Computed values

compound & symmetry & system & lab value & method & remark & result \\
\hline
γ-CuI & F$\bar{4}$3m, no. 216 & - & band gap 2.95 eV (sphalerite, 298 K, direct), density 5.71 g/cm³ (marshite, X-ray density from cell) & HSE & - & calculated least direct gap 2.60 eV; density 5.59 g/cm³; energy above competing phases -74 meV/atom \\
BaGe$_{3}$Te$_{4}$ & R$\bar{3}$m, no. 166 & - & - & an independent-particle absorption spectrum (r2SCAN+rVV10, shifted to HSE06's gap) & - & birefringence at 589 nm 0.618; refractive index at 589 nm 6.72; calculated height of the onset of absorption above the band gap 0.02 eV \\
monoclinic NaSbS$_{2}$ & - & - & - & r2SCAN+rVV10, averaged at 300 K & - & mean hole mass 0.35 mₑ \\
LiBaYO$_{3}$ & Cmcm, no. 63 & temperature: 300 & - & r2SCAN+rVV10 & - & free path beyond which half of the heat is carried at 300 K by the Boltzmann equation in r2SCAN 9.9 nm \\
RbSb(BF$_{4}$)F$_{3}$ & R3, no. 146 & - & - & HSE & - & calculated least direct gap 7.26 eV \\
LiSc$_{3}$O$_{4}$ & Pm$\bar{3}$m, no. 221 & - & - & GGA-PBEsol & - & magnetic moment 0.00 μB per atom \\
Cs2PtI4 & P42/mnm & - & - & HSE & - & calculated band gap 2.37 eV \\
TiNiP8 & P-31c & - & - & GGA-PBEsol & - & density 4.02 g/cm³; states at Fermi level 0.31 per eV per atom \\
SrRh2Ga2 & I4/mmm & - & - & GGA-PBE & - & volume 19.8 Å³ per atom \\
Zr$_{3}$AsSe$_{3}$ & P3m1, no. 156 & - & - & r²SCAN & the magnetic order is undecided & magnetic moment 0.00 μB per atom \\
BaBeSiO4 & R3 & - & - & r²SCAN & - & magnetic moment 0.00 μB per atom \\
GeS & Cmcm, no. 63 & - & GeS (Pnma): volume 20.48 Å³/atom (diffraction) & r2SCAN+D4 & - & volume 24.2 Å³ per atom \\
GaAsO4 & Cmcm & - & GaAsO4 (P3121): formation enthalpy -240.6 kcal/mol (298 K) & HSE & - & formation energy -1.52 eV per atom \\
HgZnI4 & P-4m2 & - & - & rev-vdW-DF2 & - & magnetic moment 0.00 μB per atom \\
HfSiTe4 & Cmc21 & - & - & G₀W₀@r2SCAN (with r2SCAN's spin-orbit coupling added) & - & calculated least direct gap by G0W0 with spin-orbit coupling 0.91 eV; calculated excess of the least direct gap over the band gap by G0W0 with spin-orbit coupling 0.06 eV \\
V$_{6}$RhGa & Pm$\bar{3}$, no. 200 & - & - & phonons alone in r2SCAN, at 300 K & - & mean free path of electrons at 300 K 1.7 nm \\
LiCuSb & R-3m & - & - & r2SCAN, from the optical spectrum & - & plasma energy of the free electrons 5.26 eV \\
Nb$_{2}$O$_{5}$ & P2/m, no. 10 & - & Nb2O5 (C2/c): volume 11.91 Å³/atom (diffraction) & r²SCAN & - & volume 12.2 Å³ per atom \\
Ba$_{3}$PbO$_{4}$ & R3m, no. 160 & - & - & r2SCAN+rVV10 & - & density 6.97 g/cm³; energy above competing phases -15 meV/atom; cohesive energy 5.14 eV/atom \\
BrCl & P3$_{1}$21, no. 152 & - & - & r2SCAN+D4 & - & magnetic moment 0.00 μB per atom \\
W$_{2}$B$_{7}$ & P6$_{3}$/mmc, no. 194 & - & - & r²SCAN & - & reflectance at 58.4 nm by TDDFT 46.3 %; reflectance at 30.4 nm by TDDFT 0.60 %; depth of absorption at 58.4 nm by TDDFT 6.4 nm; depth of absorption at 30.4 nm by TDDFT 28.0 nm \\
TiMn & Pm-3m & - & - & r²SCAN & the magnetic order is undecided & largest atomic moment 2.53 μB; magnetisation 0.40 T; size of the spin polarisation at Fermi level 76 %; lead of parallel spins over the best other order 0.0 meV per magnetic atom \\
MgAlP$_{8}$ & P$\bar{1}$, no. 2 & - & - & r²SCAN & - & formation energy -0.28 eV per atom \\
HfGeSi & Cmcm, no. 63 & - & - & r²SCAN & - & formation energy -0.52 eV per atom \\